Calculated properties

With PET-OMat-S+D3(BJ) (machine-learned potential), we obtain for In3GaTe2Se2 [Cm] a heat of formation of -0.37 eV/atom.

With PET-OMat-S (machine-learned potential), we obtain for ε-tantalum nitride [P-62m] (-1.6% biaxial strain in the (0001) plane) (remark: without LO-TO splitting) a highest-frequency Γ mode without LO–TO splitting of 706 cm^-1.

Calculations on orthorhombic Ga2NP [Pmm2] with DFT (r2SCAN) (remark: without LO-TO splitting) yield a highest-frequency Γ mode without LO–TO splitting of 635 cm^-1.

Calculations on trigonal Ru3AlNi2 [P3m1] with hybrid DFT (HSE06) yield a lowest optical-branch frequency at the BZ center (negative for an imaginary mode) of 83.35 cm^-1.

With SevenNet-l3i5 (machine-learned potential), we obtain for trigonal GaGeSb [P-3m1] a Voigt–Reuss–Hill shear modulus of 16.11 GPa, an E_Hill of 42.77 GPa, an elastic tensor component C11 of 65.14 GPa, an elastic tensor component C12 of 32.10 GPa, an elastic tensor component C13 of 29.77 GPa and an elastic tensor component C33 of 59.20 GPa.

Calculations on Bi4O4TeSe [Cmmm] with DFT (r2SCAN) yield a CBM effective mass of 0.16 m_0.

Calculations on SrPdAuSi2 [F222] with PBEsol+DMFT yield a calculated band gap of 0.00 eV.

Calculations on TaZrCrRu [P4mm] with DFT (r2SCAN) (remark: without LO-TO splitting) yield a highest-frequency Γ mode without LO–TO splitting of 264 cm^-1.

With DFT (r2SCAN), we obtain for tetragonal CsRbGeBr4 [I4mm] (+2% biaxial strain in the (110) plane) a V/N of 38.9 Å^3/atom.

With HSE03+SOC, we obtain for tetragonal Pt2AgGa [I4/mmm] a calculated band gap of 0.00 eV.

With DFT (LDA), we obtain for monoclinic Rb2Zn2OSe2 [C2/m] (-2% uniaxial strain along [100]) a calculated minimum vertical band gap of 1.946 eV.

Calculations on monoclinic Ca2Cu4Te3Se [Cm] with SevenNet-l3i5 (machine-learned potential) (remark: without LO-TO splitting) yield a highest-frequency Γ mode without LO–TO splitting of 187 cm^-1.

Calculations on rhombohedral Ba2MgB2O6 [R-3m] with DFT (LDA) yield a calculated minimum vertical band gap of 4.980 eV.

With rVV10, we obtain for trigonal Ge4S3Se3Te2 [P3m1] a heat of formation of -0.10 eV/atom.

Calculations on monoclinic Sc6Bi2SbS3 [C2/m] (-1.6% uniaxial strain along [010]) with MACE-MPA-0 (machine-learned potential) yield a V/N of 21.5 Å^3/atom.

With hybrid DFT (HSE06), we obtain for hexagonal CsZnP [P-6m2] a V/N of 28.6 Å^3/atom.

Calculations on tetragonal BaPbSe2 [P4/mmm] with rSCAN yield a V/N of 33.1 Å^3/atom.

Calculations on cubic MnFe2Si [Fm-3m] (+2.4% shear strain between [110] and [001]) with PBEsol+DMFT yield a calculated band gap of 0.00 eV.

Calculations on Be2SnGeBi2As2 [C2] with DFT (PBEsol) yield an electronic DOS in a window of about ±0.2 eV centered on the Fermi energy of 0.060 states/eV per atom.

Calculations on trigonal MgZn5O6 [P-3m1] with DFT (r2SCAN) yield a harmonic mean of the directional hole effective masses of 1.126 m_0.

As measured, HfO2 (P21/c) at ambient pressure has a volume of 11.53 Å³/atom (diffraction). With PET-OMat-S (machine-learned potential), we obtain for rutile hafnium oxide (at 2.5 GPa) a V/N of 12.5 Å^3/atom.

Calculations on trigonal NbV2Au9 [P-3m1] with PBEsol+DMFT yield a maximum long-time d-shell magnetic moment in the paramagnetic phase of 3.340 Bohr magnetons and a largest instantaneous d-electron local moment of 3.497 Bohr magnetons.

With DFT (r2SCAN), we obtain for orthorhombic Sn2GeSi [Pmm2] a V/N of 27.9 Å^3/atom.

Calculations on triclinic C4F12P2 [P-1] (at 1.5 GPa) with PET-MAD-S 1.6+D3(BJ) (machine-learned potential) yield a lowest optical-branch frequency at the BZ center (negative for an imaginary mode) of 26.96 cm^-1.

Calculations on tetragonal MgHg2BeTe4 [P-4m2] with HISS yield a CBM effective mass of 0.13 m_0.

Calculations on triclinic BiSbS2Br2 [P-1] with r²SCAN+D3(BJ) yield a frequency of the highest optical mode at Γ in the computed cell of 323.6 cm^-1 and a ΔH_mix relative to SbSBr (C2/m) and BiSBr (C2/m) of -8.442 meV atom⁻¹.

With PET-OMAD-S (machine-learned potential), we obtain for tetragonal CdIn2SiP4 [I-42m] a Voigt–Reuss–Hill shear modulus of 34.43 GPa, an E_Hill of 89.16 GPa, an elastic tensor component C11 of 104.3 GPa, an elastic tensor component C12 of 56.94 GPa, an elastic tensor component C13 of 57.66 GPa and an elastic tensor component C33 of 99.20 GPa.

With DFT (PBEsol), we obtain for rhombohedral Sr2PtAl [R3m] (+2% uniaxial strain along [11-20], other dimensions held) an electronic DOS in a window of about ±0.2 eV centered on the Fermi energy of 0.825 states/eV per atom, a mean magnitude of the group velocity on the Fermi surface of 4.124 10⁵ m/s, a total energy per atom referenced to zero strain of 1.950 meV atom⁻¹ and a uniaxial stress σ (positive in tension) of 0.936 GPa.

Calculations on trigonal Sr2TeBr2 [P-3m1] with r²SCAN+rVV10 yield a V/N of 34.9 Å^3/atom.

With SCAN, we obtain for trigonal In2AlP2As [P3m1] (-4.5% biaxial strain in the (0001) plane, other dimensions held) a calculated band gap of 1.46 eV.

With DFT (r2SCAN), we obtain for tetragonal Cs2LiAuF6 [I4/mmm] (+6.75% shear strain between [110] and [001]) a mean NN distance of 2.122 Å, a shortest Au–X distance (X in the first shell) of 1.940 Å and a distance from gold to the furthest atom in its first coordination sphere of 1.940 Å.

Calculations on triclinic CuPS4 [P-1] with rVV10 yield a V/N of 24.1 Å^3/atom.